Computed values

| Formula | Symmetry | Functional | Cell volume per atom [Å³ per atom] | lab value |
|---|---|---|---|---|
| TaKO3 | Cmmm, no. 65 | DFT-PBEsol | 13 | TaKO3 (Pm-3m): volume = 12.69 Å³/atom (298 K, diffraction) |